Calculated properties

PET-OMat-S (machine-learned potential) run on VRuSi (P31m, No. 157) (remark: doubtful) finished: bulk modulus K = 205 GPa
PBEsol run on zincblende cadmium(II) sulfide finished: bulk modulus K = 61 GPa [measured: CdS (P63mc): bulk modulus = 62 GPa]